First-principles data

## NbPt2SSe5 (space group P3m1, No. 156), at 1 GPa
HSE06+D3(BJ) results
DOS within ~0.2 eV of EF: 0.208 states/eV per atom

## IrPt3Cu2Al3 (space group Pmm2, No. 25)
MACE-MPA-0 (machine-learned potential) results
remark: without LO-TO splitting
ω_max(Γ): 376 cm-1

## RbYO2 (space group P6_3/mmc, No. 194), at 10 GPa
PET-MAD-S 1.6 (machine-learned potential) results
average volume per atom: 15.5 A^3/atom

## Ta3Ti2W3 (space group Immm, No. 71), -1.6% uniaxial strain parallel to [001]
DFT (r2SCAN) results
distance from tungsten to the furthest atom in its first coordination sphere: 2.801 angstrom
avg. transverse strain εT: 0.558 %

## SbTlF6 (space group R-3, No. 148)
PET-MAD-S 1.6 (machine-learned potential) results
remark: without LO-TO splitting
ω_max(Γ): 637 cm-1

## Ga2SiGeO6 (space group P31m, No. 157), at 6 GPa
mBEEF results
hole effective mass mh* harmonically averaged over directions: 0.994 m0

## LiZrPd2 (space group P63/mmc)
r2SCAN+SOC results
average volume per atom: 16.6 A^3/atom

## Al2InGaSe2S2 (space group P1)
r2SCANh results
computed band gap: 2.32 eV

## Ba2CuSi2O7 (space group P-42_1m, No. 113), at 4 GPa
r2SCAN+rVV10 results
maximum site-projected spin moment: 0.700 μ_B

## Fe2InGa3Se8 (space group C2), spins alternating (001) planes
WC results
total magnetic moment per atom: 0.00 μB/atom

## Hf3ZrC2Te2 (space group P3m1, No. 156)
MACE-MPA-0 (machine-learned potential) results
elastic tensor component C44: 101.2 GPa
Poisson's ratio (Voigt–Reuss–Hill average): 0.271
longitudinal acoustic velocity (polycrystalline average): 5.102 km/s
polycrystalline transverse sound velocity: 2.860 km/s
Debye temperature from elastic constants: 364.6 K

## HgSnSe (space group P4/nmm)
PET-OMat-S (machine-learned potential) results
remark: doubtful: it relaxed to a cell whose proportions differ from the given one's by over 8%
formation energy per atom: -0.28 eV/atom

## Ir3CuAl3 (space group R3m, No. 160), -2.4% (10-10) biaxial strain
DFT (r2SCAN) results
average volume per atom: 13.7 A^3/atom

## MgTiRh4Zn2 (space group P4/mmm), P4/mmm order with 100% unlike pairs
r2SCAN+SOC results
computed band gap: 0.00 eV

## RuW3Ni2Ag2Al8 (space group Fmmm, No. 69)
MACE-MPA-0 (machine-learned potential) results
bulk elastic modulus: 165 GPa

## TiNi3 (space group Pmmn)
PET-OMat-S (machine-learned potential) results
bulk elastic modulus: 190 GPa

## LiAgIn2Se4 (space group I-4, No. 82), -1% (100) biaxial strain
DFT (PBEsol) results
electron effective mass: 0.11 m0

## silver metasilicate (space group P2_12_12_1, No. 19), -0.8% uniaxial strain parallel to [010]
DFT (r2SCAN) results
computed Eg (direct): 0.970 eV

## Ba2CuAgSb2 (space group P-6m2, No. 187)
hybrid DFT (HSE06) results
computed band gap: 0.49 eV

## FrCs2Ag3Sb2 (space group R-3m, No. 166)
hybrid DFT (HSE06) results
computed band gap: 1.86 eV

## tungsten mononitride (space group I4_1md, No. 109)
r2SCAN+SOC results
average volume per atom: 10.2 A^3/atom
experimental value: WN (P-6m2): volume = 10.23 Å³/atom (diffraction)

## AgSb2F12 (space group P-1)
SevenNet-0 (machine-learned potential) results
remark: doubtful: it includes the strain energy of another functional's geometry
formation energy per atom: -1.99 eV/atom

## SrMg3PbN4 (space group Cm, No. 8)
DFT (PBEsol) results
computed Eg (direct): 0.384 eV

## carbon dioxide (space group P4_2/mnm, No. 136)
SevenNet-l3i5+D3(BJ) (machine-learned potential) results
energy difference ΔE with respect to the Pnma phase: 1.72 meV atom⁻¹

## Ca2In (space group I4/mmm, No. 139)
DFT (PBEsol) results
formation energy per atom: -0.35 eV/atom

## Ru3Ni5 (space group Cmmm, No. 65)
SevenNet-l3i5 (machine-learned potential) results
remark: without LO-TO splitting
ω_max(Γ): 278 cm-1

## CdLa2MnO6 (space group R3, No. 146), R3 atomic arrangement with 43% mixed pairs
DFT (PBEsol) results
computed band gap: 1.85 eV

## C3H3BrN2O3 (space group P21/m), +1% biaxial strain in the (001) plane
MS0 results
computed Eg (direct): 3.467 eV

## Y2SiCrO8 (space group I-4, No. 82), at 6 GPa
DFT (r2SCAN) results
ΔV/V: -3.346 %

## Mn2NiIn3 (space group P4/mmm, No. 123)
SOGGA results
DOS within ~0.2 eV of EF: 0.651 states/eV per atom
spin polarisation in the vicinity of the Fermi level: -12.52 %
maximum site-projected spin moment: 3.009 μ_B

## Co2Cu5Al (space group R-3m, No. 166), -0.75% uniaxial strain parallel to [0001]
PBEsol+DMFT results
largest paramagnetic-state d-shell local moment at long times: 0.945 μ_B
largest instantaneous d-shell magnetic moment: 1.635 μ_B
ratio of the quasiparticle effective mass to the band mass: 2.523

## NiVO4 (space group C2/m), +3% uniaxial strain along [010]
hybrid DFT (HSE06) results
remark: doubtful
computed band gap: 0.91 eV